Computed values

Within HSE06, a Ta substitutional on Mg in Cu2MgS4Si (Pmn21, orthorhombic) (substituted fraction x = 1/4) is found to have a calculated widest gap near the Fermi level of 1.422 eV, a calculated gap between filled and empty levels of 1.017 eV, a net spin moment of the cell of 1 μB and a largest spin moment on one atom of 0.567 μB. In experiments on undoped Cu2MgS4Si (Pmn21), the band gap is 3.2 eV (powder, UV/Vis/NIR diffuse reflectance).

Within PBEsol, Ge4O12TiZr (C2, monoclinic) is found to have a calculated widest gap near the Fermi level of 3.473 eV and a calculated gap between filled and empty levels of 3.473 eV.

Within vdW-DF-cx, AsO15Sr6V4 (R3m, rhombohedral) is found to have a calculated widest gap near the Fermi level of 1.508 eV and a calculated gap between filled and empty levels of 0.000 eV.

Within HSE12s, a neutral Zn vacancy (next to 3 S and 1 Se) in CdZn3S3Se (Pma2) (32-atom cell) (remark: doubtful: the moment doesn't fit the electron count, so bands are partly filled on this k-mesh) is found to have a calculated widest gap near the Fermi level of 2.259 eV, a calculated gap between filled and empty levels of 0.000 eV, a net spin moment of the cell of 1.262 μB and a largest spin moment on one atom of 0.347 μB.

Within HSE06, a Ru substitutional on Zn in chalcopyrite P2SiZn (substituted fraction x = 1/8) is found to have a calculated widest gap near the Fermi level of 0.694 eV and a calculated gap between filled and empty levels of 0.000 eV. Measurements on P2SiZn (chalcopyrite, I-42d) find a band gap of 2.13 eV (300 K, pseudodirect, undoped).

A neutral vacancy on the N sublattice (site 3 of 4) in AlIn6N8Sc (C2/m, monoclinic) (32-atom supercell) was studied in HSE06, where its calculated widest gap near the Fermi level equals 1.242 eV and its calculated gap between filled and empty levels equals 0.000 eV.

Ti substituting for Zr in ZrS3 (P21/m) (1 in 8) was studied in r2SCAN+D3(BJ), where its calculated widest gap near the Fermi level equals 1.308 eV and its calculated gap between filled and empty levels equals 1.308 eV. When undoped ZrS3 (monoclinic, P21/m) is measured, the optical gap is 2.17 eV (single crystal, optical transmission).

Ba2BiNbO6 (C2/c) was studied in HSE06, where its calculated widest gap near the Fermi level equals 3.294 eV and its calculated gap between filled and empty levels equals 3.294 eV. When Ba2BiNbO6 (double perovskite, R-3) is measured, the band gap is 2.8 eV (film, 300 K, UV-vis-NIR absorption).

MoO5Zr (C2/c, monoclinic) was studied in SCAN0, where its calculated widest gap near the Fermi level equals 4.549 eV and its calculated gap between filled and empty levels equals 4.549 eV.

A neutral vacancy on the Ag sublattice (site 1 of 2) in Ag2Br2HgI2 (P2, monoclinic) (28-atom supercell) was studied in HSE06, where its calculated widest gap near the Fermi level equals 2.299 eV and its calculated gap between filled and empty levels equals 0.000 eV.

A Mo substitutional on Ti in ilmenite MgO3Ti (substituted fraction x = 1/8) was studied in LAK, where its calculated widest gap near the Fermi level equals 2.758 eV and its calculated gap between filled and empty levels equals 0.000 eV. Experiment gives undoped MgO3Ti (R-3) a band gap of 3.7 eV (298 K).

A Br substitutional on Te in CdCu2S2SiTe2 (C2, monoclinic) (substituted fraction x = 1/8) was studied in r2SCAN, where its calculated widest gap near the Fermi level equals 0.547 eV and its calculated gap between filled and empty levels equals 0.000 eV.

A H substitutional on O (site 1 of 2) in Al2MgO6Ti (R3, rhombohedral) (substituted fraction x = 1/24) was studied in RS-DDH, where its calculated widest gap near the Fermi level equals 3.074 eV, its calculated gap between filled and empty levels equals 3.018 eV, its net spin moment of the cell equals 1 μB and its largest spin moment on one atom equals 0.726 μB.

A neutral Al-on-As antisite (next to 1 Al and 3 In) in In3GaAl2As6 (Cm) (36-atom cell) was studied in HSE06 (remark: doubtful), where its calculated widest gap near the Fermi level equals 0.325 eV, its net spin moment of the cell equals 0.500 μB and its largest spin moment on one atom equals 0.098 μB.

Within PBEsol0, a Ge substitutional on Sn in In2SnTe (I-42d, tetragonal) (substituted fraction x = 1/8) (remark: doubtful) is found to have a calculated widest gap near the Fermi level of 0.657 eV and a calculated gap between filled and empty levels of 0.657 eV.

Within HSE06, a Cu substitutional on Mg in F6Mg2Sr (P-31m, trigonal) (substituted fraction x = 1/6) is found to have a calculated widest gap near the Fermi level of 4.613 eV, a calculated gap between filled and empty levels of 4.613 eV, a net spin moment of the cell of 1 μB and a largest spin moment on one atom of 0.841 μB.

Within r2SCANh, ordered inverse spinel O4TiZn2 is found to have a calculated widest gap near the Fermi level of 3.796 eV and a calculated gap between filled and empty levels of 3.796 eV. As measured, O4TiZn2 (cubic inverse spinel, Fd-3m) has an optical gap of 3.56 eV (direct Tauc plot, phase assigned within multiphase powder, diffuse reflectance Tauc plot).

A Sb substitutional on Si (site 4 of 4) in O2Si (C2, monoclinic) (25% Sb-doped) was studied in WC, where its calculated widest gap near the Fermi level equals 3.343 eV and its calculated gap between filled and empty levels equals 0.431 eV. When undoped O2Si (quartz, P3121) is measured, the band gap is 9.0 eV (approximate).

Within HSE06, Lu substituting for Ba (8-fold site) in Ba6Ni5O15 (R32) (1 in 6) is found to have a calculated widest gap near the Fermi level of 2.532 eV, a calculated gap between filled and empty levels of 2.532 eV, a net spin moment of the cell of 5 μB and a largest spin moment on one atom of 1.951 μB.

A Nb substitutional on In in wolframite-type InO4Ta (substituted fraction x = 1/4) was studied in r2SCAN0, where its calculated widest gap near the Fermi level equals 3.572 eV, its calculated gap between filled and empty levels equals 2.579 eV, its net spin moment of the cell equals 2 μB and its largest spin moment on one atom equals 1.520 μB.

A Fe substitutional on Cu in CuO3Si (Pmma, orthorhombic) (substituted fraction x = 1/8) was studied in r2SCANh (remark: not the ground state; doubtful), where its calculated widest gap near the Fermi level equals 1.126 eV. As measured, undoped CuO3Si (dehydrated dioptase, R-3) has a band gap of 3.52 eV (powder, 300 K, UV-VIS reflectance).

A Br substitutional on F (site 2 of 5) in AgBaF5 (P-1, triclinic) (substituted fraction x = 1/20) was studied in vdW-DF2, where its calculated widest gap near the Fermi level equals 4.200 eV and its calculated gap between filled and empty levels equals 0.717 eV.

Within PBEsol, a Bi substitutional on Se (next to 4 Zn) in HgSe2Te4Zn5 (P3, trigonal) (25% Bi-doped) is found to have a calculated widest gap near the Fermi level of 0.323 eV and a calculated gap between filled and empty levels of 0.000 eV.

A Hg substitutional on Ga (site 1 of 2) in Al4As7Ga3 (I-4m2, tetragonal) (substituted fraction x = 1/6) was studied in PBEsol, where its calculated widest gap near the Fermi level equals 0.792 eV and its calculated gap between filled and empty levels equals 0.000 eV.

Ga substituting for Sn in SnGe2Si9 (Cm) (1 in 4) was studied in HSE06 (remark: doubtful: the k-mesh, or the interpolation on it, may be too coarse), where its calculated widest gap near the Fermi level equals 0.675 eV.

Within HSE06, I substituting for Br (1-fold site) in Rb2TeBr6 (I4/m) (1 in 24) is found to have a calculated widest gap near the Fermi level of 2.598 eV and a calculated gap between filled and empty levels of 2.598 eV. Experimentally, undoped Rb2TeBr6 (Fm-3m) has an optical gap of 2.07 eV (powder, UV-visible absorption edge).

P substituting for N in TaN (I41md) (1 in 18) was studied in GW (G0W0@r2SCAN) (remark: doubtful: the k-points may have missed a band edge, or a crossing of bands), where its calculated widest gap near the Fermi level equals 0.633 eV and its calculated gap between filled and empty levels equals 0.633 eV. Measurements on undoped TaN (ε, hexagonal B35) find a band gap of 0 eV (a metal, no gap).

Within PBE0, neutral interstitial Sr in F6NaSrV (P312, trigonal) (27-atom supercell) is found to have a calculated widest gap near the Fermi level of 3.816 eV, a net spin moment of the cell of 8 μB and a largest spin moment on one atom of 2.272 μB.

A freestanding sheet of I2Mg2Se was studied in r2SCAN+D3(BJ)-ATM, where its calculated widest gap near the Fermi level equals 3.251 eV and its calculated gap between filled and empty levels equals 3.251 eV.

A Ge substitutional on P in AgIn3P2Te2 (P-4m2, tetragonal) (12.5% Ge-doped) was studied in r2SCAN, where its calculated widest gap near the Fermi level equals 0.326 eV and its calculated gap between filled and empty levels equals 0.000 eV.

Within TASK, a neutral vacancy on the Hg sublattice (next to 3 S and 1 Se) in CdHgSSe (P3m1, trigonal) (36-atom supercell) is found to have a calculated widest gap near the Fermi level of 1.050 eV and a calculated gap between filled and empty levels of 0.000 eV.

An As substitutional on P in AgO5PZr (C2/c, monoclinic) (substituted fraction x = 1/4) was studied in HSE12s, where its calculated widest gap near the Fermi level equals 4.823 eV and its calculated gap between filled and empty levels equals 4.823 eV.